HgSr (space group #221) / RPBE / cell parameter a 4.097 Å; vs lab value: a = 3.953 Å (Guinier powder X-ray diffraction)
amorphous In-Ga-Zn oxide (In:Ga:Zn = 10:1:1), O atom (bonded to 3 In at 2.01 to 2.14 Å), defect-free, quenched sample 4 / HSE06 on r²SCAN geometries (remark: such values missed their lab check; a learned potential made the glass) / ¹⁷O C_Q 4.05 MHz